[SevenNet-l3i5 (machine-learned potential)] ScTiAg2 in Pmma, no. 51 (remark: doubtful: it relaxed to a cell whose proportions differ from the given one's by over 8%): bulk modulus = 101 GPa
[PET-OMat-S (machine-learned potential)] Pd4Ga in Cmmm, no. 65: bulk modulus = 140 GPa
[rVV10] BaPbI in R-3m, no. 166: bulk modulus = 20 GPa
[PET-OMat-S (machine-learned potential)] Ti2GaN in R-3m, no. 166: bulk modulus = 141 GPa; vs lab value: Ti2GaN (P63/mmc): bulk modulus = 189 GPa (powder, synchrotron XRD in a diamond anvil cell to 50 GPa)
[PBEsol] Y2SbAs in P4/mmm: bulk modulus = 73 GPa
[MACE-MPA-0 (machine-learned potential)] Sr2Ni2Si5Ge in Amm2, no. 38: bulk modulus = 93 GPa
[PET-MAD-S 1.6 (machine-learned potential)] Sc2HfN2 in R-3m, no. 166: bulk modulus = 132 GPa
[SevenNet-0 (machine-learned potential)] Ag2La3In in P4/mmm, no. 123: bulk modulus = 48 GPa
[MACE-MPA-0+D3(BJ) (machine-learned potential)] Ba4Tl3InBi2As2 in Cm: bulk modulus = 32 GPa
[PBEsol] Pb2CdSnSe4 in R3m, no. 160: bulk modulus = 58 GPa
[PBEsol] Ir3Se8 in R-3: bulk modulus = 94 GPa
[Stillinger-Weber (force field)] Cd2ZnSeTeS in Cc: bulk modulus = 58 GPa
[MACE-MPA-0 (machine-learned potential)] LaNi3Cu2 in Cmmm, no. 65: bulk modulus = 108 GPa
[PBEsol] MgLaYAl in F-43m: bulk modulus = 51 GPa
[EAM (force field)] Mo3Ni in Cmmm, no. 65 (remark: doubtful: it relaxed to a cell whose proportions differ from the given one's by over 8%): bulk modulus = 198 GPa
[PBEsol] Ir7Zn in Fm-3m: bulk modulus = 348 GPa